DFT results

Experiment gives FeF3 (R-3c) a saturation magnetisation of 0.004 T (300 K). Experiment gives FeF3 (pyrochlore, Fd-3m) an ordered moment of 3.32 μB (for Fe, neutron diffraction). r2SCAN+U gives iron(III) fluoride (C2/m) a maximum atomic magnetic moment μ_max of 4.08 μB, a volume magnetization μ_0M of 0.00 T and an energy by which FM order is favored over the best competing order of -76 meV per magnetic atom. r2SCAN+rVV10 gives NpPd2Sb (P2_1/c) a magnetization M of 1.0 μB per atom. r²SCAN predicts that Ti11CrGa6 (P-62m) has a frequency of the highest optical mode at q = 0 neglecting LO–TO splitting of 299 cm-1. r²SCAN predicts that BaHgGe2O6 (P42/n) has a density of 5.55 g/cm^3, an E_compound − E_competing phases of 99 meV atom⁻¹ and a cohesion energy of 4.52 eV per atom. r2SCAN+rVV10 predicts that HfSiF8 (Pnma) has an atomic volume of 11 Å3/atom. r2SCAN+rVV10 gives GaCl2F (C2/m) a density of 3.14 g/cm^3, an E_compound − E_competing phases of 101 meV atom⁻¹ and a cohesion energy of 3.43 eV per atom. r²SCAN gives a Mn2CuGa(103) slab (P4/mmm) an E_vac − E_F of 4.3 eV. G0W0 with the Bethe-Salpeter equation (from r2SCAN) predicts that Zn7Be5Si6O24 (P1) has a calculated G0W0+BSE optical gap of 6.39 eV, a lowest direct exciton energy (G0W0+BSE) of 6.39 eV and a calculated binding energy of the exciton associated with the optical gap of 0.68 eV. r2SCAN+rVV10 gives Mo3PN4 (P6_3mc) (spin-restricted) an atomic volume of 10 Å3/atom. r2SCAN+U gives Al2VO4 (P4_122) a formation energy from the elements of -3.0 eV per atom. r²SCAN gives Mn6Ga2Ge (C2/m) a formation energy from the elements of -0.2 eV per atom. r²SCAN gives Bi3GaSe6 (Pnma) a density of 6.67 g/cm^3, an E_compound − E_competing phases of 10 meV atom⁻¹ and a cohesion energy of 2.97 eV per atom. r²SCAN gives BaSr2MoSe6 (P1) a calculated lowest direct bandgap of 0.74 eV. PBE0 predicts that Ca2CoO4 (Fddd) has a maximum atomic magnetic moment μ_max of 3.09 μB, a volume magnetization μ_0M of 0.00 T and an energy by which FM order is favored over the best competing order of -18 meV per magnetic atom. HSE06 predicts that CuVO2 (R-3m) has a calculated electronic band gap of 1.8 eV. r²SCAN predicts that Mn3Al5 (I4/mmm) has a density of 4.42 g/cm^3, an E_compound − E_competing phases of -10 meV atom⁻¹, a cohesion energy of 3.74 eV per atom and a D(E_F) of 0.29 per eV per atom. r2SCAN+rVV10 predicts that Y2TaS5 (Pnma) has a density of 5.52 g/cm^3, an E_compound − E_competing phases of 77 meV atom⁻¹, a cohesion energy of 5.94 eV per atom and a D(E_F) of 0.21 per eV per atom. r²SCAN predicts that Ca3MgFe4Sn12 (P4_2/mmc) has a bulk modulus B_0 of 55 GPa. r²SCAN gives LiAgSn2F10·2H2O (P1) a bulk modulus B_0 of 21 GPa. r²SCAN predicts that TaRu16Si15 (Pmmm) has a formation energy from the elements of -0.6 eV per atom. r2SCAN+D4 gives bismuth antimonide (Pmma) a magnetization M of 0.0 μB per atom. Experiment gives NaFeO2 (R-3m) a saturation moment per atom of 1.25 μB (in a saturating field, pulsed-field magnetization to 25 T). Experiment gives NaFeO2 (β, Pna21) an ordered moment of 4.2 μB (for Fe, 290 K). r²SCAN predicts that sodium ferrite (P31c) has a maximum atomic magnetic moment μ_max of 3.55 μB, a volume magnetization μ_0M of 0.00 T and an energy by which FM order is favored over the best competing order of -356 meV per magnetic atom. r2SCAN+U gives CuFe2O2F4 (P42/mnm) a density of 4.78 g/cm^3 and an E_compound − E_competing phases of 55 meV atom⁻¹. r2SCAN+rVV10 predicts that ZnReCl6 (P-31c) has a density of 4.15 g/cm^3, an E_compound − E_competing phases of -27 meV atom⁻¹ and a cohesion energy of 3.32 eV per atom. r2SCAN+rVV10 predicts that LaMg2AsS5 (C2) has a calculated lowest direct bandgap of 1.88 eV. r2SCAN+rVV10 predicts that a Ra2Ba4Au3Sb3(01-11) slab (P-3m1) has an E_vac − E_VBM of 3.0 eV. r²SCAN gives MoMn3Ga2C2 (P3m1) a formation energy from the elements of -0.2 eV per atom. r²SCAN predicts that SrCoPd (P2_1/m) (remark: the magnetic order is undecided) has a magnetization M of 0.6 μB per atom. r2SCAN+U gives VAsO4 (Pnma) a density of 4.47 g/cm^3 and an E_compound − E_competing phases of 4 meV atom⁻¹. r2SCAN+rVV10 gives LaCI (C2/m) an atomic volume of 28 Å3/atom. r²SCAN gives CaMgPb (P4/nmm) a formation energy from the elements of -0.6 eV per atom. When Ag2SeO4 (Fddd) is measured, the volume is 14.60 Å³/atom (diffraction). r²SCAN predicts that silver selenate (Fd-3m) has an atomic volume of 14 Å3/atom.